Computed values

With PET-OMat-S (machine-learned potential), we obtain for Ag2CuIn [I4/mmm] (remark: without LO-TO splitting) an ω_max(Γ) of 150 cm-1.
With DFT-LDA, we obtain for Heusler ZrNi2In [Fm-3m] (remark: without LO-TO splitting) an ω_max(Γ) of 206 cm-1.
Calculations on NiSiO3 [R3c] with HSE06 hybrid DFT (remark: without LO-TO splitting) yield an ω_max(Γ) of 837 cm-1.
With DFT (PBEsol), we obtain for LiCuGa2Se4 [I-42m] (+1% uniaxial strain along [100], other dimensions held) (remark: without LO-TO splitting) an ω_max(Γ) of 380 cm-1.
Calculations on Ta4WCr [P4/mmm] with r2SCAN meta-GGA (remark: without LO-TO splitting) yield an ω_max(Γ) of 237 cm-1.
Calculations on LuBr2Cl [P1] with rVV10 (remark: without LO-TO splitting) yield an ω_max(Γ) of 237 cm-1.
With PET-OMAD-S+D3(BJ) (machine-learned potential), we obtain for Cs2TlCl3 [Immm] (+0.75% biaxial strain in the (001) plane) (remark: without LO-TO splitting) an ω_max(Γ) of 136 cm-1.
With DFT (PBEsol), we obtain for tetragonal PbSn4Se5 [#87] (at 8 GPa) (remark: without LO-TO splitting) an ω_max(Γ) of 156 cm-1.
With r2SCAN+D3(BJ), we obtain for B2Cl3I3 [Pm] (at 3 GPa) (remark: without LO-TO splitting) an ω_max(Γ) of 916 cm-1.
Calculations on tetragonal Sn3AgBa [#107] with r2SCAN meta-GGA (remark: without LO-TO splitting) yield an ω_max(Γ) of 158 cm-1.
As measured, MoO3 (α, orthorhombic, Pnma) has a highest zone-centre phonon of 995 cm⁻¹ (powder, Raman-active modes only, Raman scattering). With PET-MAD-S 1.6 (machine-learned potential), we obtain for MoO3 [P63] (remark: without LO-TO splitting) an ω_max(Γ) of 946 cm-1.
Calculations on trigonal ordered Sn0.5Ge0.5 [#156] with PET-OMat-S (machine-learned potential) (remark: without LO-TO splitting) yield an ω_max(Γ) of 224 cm-1.
Measurements on CuSbS2 (chalcostibite, Pnma) find a highest zone-centre phonon of 335 cm⁻¹ (film, Raman). With DFT (PBEsol), we obtain for chalcostibite copper antimony disulphide (+2.4% uniaxial strain along [100]) (remark: without LO-TO splitting) an ω_max(Γ) of 338 cm-1.
As measured, unstrained HfSiO4 (I41/amd) has a highest zone-centre phonon of 1018 cm⁻¹ (Raman spectroscopy). Calculations on scheelite-type HfSiO4 [I41/a] (-1.2% biaxial strain in the (110) plane) with r2SCAN meta-GGA (remark: without LO-TO splitting) yield an ω_max(Γ) of 923 cm-1.
Calculations on trigonal InCdRbBr6 [#149] with r2SCAN meta-GGA (remark: without LO-TO splitting) yield an ω_max(Γ) of 185 cm-1.
Calculations on rhombohedral ordered Zn0.2Cd0.8S0.4Se0.6 [#160] (+2% biaxial strain in the (0001) plane, other dimensions held) with PET-OMAD-S (machine-learned potential) (remark: without LO-TO splitting) yield an ω_max(Γ) of 279 cm-1.
With DFT (PBEsol), we obtain for cubic In2Cu [#225] (remark: without LO-TO splitting) an ω_max(Γ) of 158 cm-1.
Calculations on Cd4SSe2Te [Cmmm] with DFT (PBEsol) (remark: without LO-TO splitting) yield an ω_max(Γ) of 195 cm-1.
With HSE06 hybrid DFT, we obtain for Cu2InSnSb2 [R3m] (remark: without LO-TO splitting) an ω_max(Γ) of 162 cm-1.
Calculations on orthorhombic ordered In0.75Al0.25As0.5P0.5 [#42] with PET-OMAD-S (machine-learned potential) (remark: without LO-TO splitting) yield an ω_max(Γ) of 391 cm-1.
Calculations on tetragonal Sn2Ru [#140] with DFT (PBEsol) (remark: without LO-TO splitting) yield an ω_max(Γ) of 235 cm-1.
With HSE06 hybrid DFT, we obtain for cubic Ag3Zn [#221] (remark: without LO-TO splitting) an ω_max(Γ) of 161 cm-1.
Calculations on trigonal Ca3N2 (tricalcium dinitride) [#164] (+1.2% biaxial strain in the (10-10) plane) with HSE06 hybrid DFT (remark: without LO-TO splitting) yield an ω_max(Γ) of 427 cm-1.
Calculations on Re2GaC [R3m] with SevenNet-0 (machine-learned potential) (remark: doubtful: it relaxed to a cell whose proportions differ from the given one's by over 8%; without LO-TO splitting) yield an ω_max(Γ) of 679 cm-1.
Calculations on hexagonal SnTiCu [#186] with PET-OMAD-S (machine-learned potential) (remark: without LO-TO splitting) yield an ω_max(Γ) of 237 cm-1.
Calculations on trigonal GeSi10C [#156] with GFN1-xTB (tight binding) (remark: without LO-TO splitting) yield an ω_max(Γ) of 647 cm-1.
With DFT (PBEsol), we obtain for trigonal ordered In0.25Al0.75N [#156] (remark: without LO-TO splitting) an ω_max(Γ) of 807 cm-1.
With DFT (PBEsol), we obtain for orthorhombic TiZr2TaN4 [#25] (remark: without LO-TO splitting) an ω_max(Γ) of 592 cm-1.
With Tersoff (force field), we obtain for orthorhombic ordered Ge0.75Si0.25 [#51] (+3% biaxial strain in the (010) plane, other dimensions held) (remark: without LO-TO splitting) an ω_max(Γ) of 401 cm-1.
With MACE-MPA-0 (machine-learned potential), we obtain for tetragonal GaY2 [#140] (remark: without LO-TO splitting) an ω_max(Γ) of 140 cm-1.
With r2SCAN+rVV10, we obtain for WMo2Se2Te4 [P3m1] (+2% biaxial strain in the (0001) plane, other dimensions held) (remark: without LO-TO splitting) an ω_max(Γ) of 294 cm-1.
Calculations on tetragonal Rh2WMg [#123] with WC (remark: without LO-TO splitting) yield an ω_max(Γ) of 294 cm-1.